* Sr2CoAuP (strontium cobalt gold phosphide) in P4/mmm: LDA density of electronic states g(E) within roughly 0.2 eV on either side of the Fermi level 0.533 states/eV per atom
* TiNi2Ga intermetallic in P4/mmm: r2SCAN+rVV10 formation energy per atom -0.43 eV per atom [experiment: TiNi2Ga (Fm-3m): formation enthalpy -170 kJ/mol (give or take 0.023, by high-temperature direct reaction calorimetry)]
* PbGa2Te4 (lead gallium telluride) in Cccm: r2SCAN+SOC CBM effective mass 0.21 m0
* AgAuHfLi2S4 in I222: r²SCAN CBM effective mass 0.37 m0
* TaTiW2 in P2/m: SevenNet-0 (machine-learned potential) K_0 215 GPa
* LaCu2InO4 (lanthanum copper indium oxide) in P-3m1, -1.5% equibiaxial strain in (0001): PBEsol (remark: without LO-TO splitting) highest-frequency Γ mode without LO–TO splitting 705 cm^-1
* BC3Ti3 in P4/mmm: r²SCAN atomic volume 9.9 Å³ per atom
* beta-MoSi2 in P6222, sheared by +5.4% between the [1-100] and [0001] axes: PET-OMAD-S (machine-learned potential) softest optical mode frequency at q = 0 (negative if unstable) 184.8 cm^-1
* Al6CoSi2 in P-62m, at the lattice parameters of CoGa2Al6: HISS calculated band gap 0.00 eV
* tetragonal zircon BiO4V in I41/amd, +4.5% [001] uniaxial strain: r²SCAN cell parameter a 7.199 Å, lattice constant c 6.744 Å, volumetric mass density 6.156 g/cc, average nearest-neighbor distance 1.829 Å, min. Bi–1NN distance 2.354 Å, d_max from Bi to its first coordination shell 2.614 Å [experiment: unstrained BiO4V (dreyerite, I41/amd): density 6.25 g/cm³ (X-ray); unstrained BiO4V (dreyerite, zircon type, I41/amd): a = 7.303, c = 6.458 Å]
* YC2 (yttrium carbide) in C2/m: r²SCAN atomic volume 13.2 Å³ per atom [experiment: YC2 (I4/mmm): volume 13.95 Å³/atom (diffraction)]
* MgZnTe2 in P-31m: r²SCAN (remark: doubtful: the cell and its end members may not have kept one structure) mixing energy relative to MgTe and ZnTe in the P63/mmc structure 21.60 meV per atom
* TaPtAl intermetallic in F-43m: PBEsol on HSE06 bands + spin-orbit coupling isotropically averaged electron mobility μ_e at 300 K 1028 cm²/(V s), μ_e along the stress axis at 300 K 1028 cm²/(V s), average electron mobility perpendicular to the stress at 300 K 1028 cm²/(V s), orientation-averaged mobility of holes at 300 K 272.1 cm²/(V s), 300 K mobility of holes in the loading direction 272.1 cm²/(V s), average hole mobility perpendicular to the stress at 300 K 272.1 cm²/(V s)
* Bi4Ga4InP in R3m: WC atomic volume 31.1 Å³ per atom
* Eu2O2Se in P-3m1, -3% [11-20] uniaxial strain: PBEsol mean strain normal to the load axis 1.067 %
* TaNbN (tantalum niobium nitride) in P31m: rSCAN density of electronic states g(E) within roughly 0.2 eV on either side of the Fermi level 0.352 states/eV per atom
* beta-AlLiO2: optPBE-vdW calculated direct gap E_g,dir 5.258 eV
* TiIrP in P-62m: r²SCAN formation energy per atom -1.08 eV per atom
* BiS2SeY in P2/m: r2SCAN+D3(BJ) (remark: doubtful) m_h* (harmonic average over directions) 1.139 m0
* LaAg2Ga2 intermetallic in I4/mmm: PBEsol atomic volume 20.4 Å³ per atom
* MgO (magnesium oxide) in R3m, at the lattice parameters of ZnO: r²SCAN calculated direct gap E_g,dir 4.384 eV [experiment: unstrained MgO (cubic, Fm-3m): band gap 7.5 eV]
* ordered Cd0.6Hg0.4Te in I-4m2: Stillinger-Weber (force field) (remark: without LO-TO splitting) highest-frequency Γ mode without LO–TO splitting 201 cm^-1
* TaWRu4Ir2 in C2/m: r²SCAN ρ(300 K) 11.7 μΩ·cm
* BaRhAu2 intermetallic in R-3m: r2SCAN+SOC atomic volume 25.1 Å³ per atom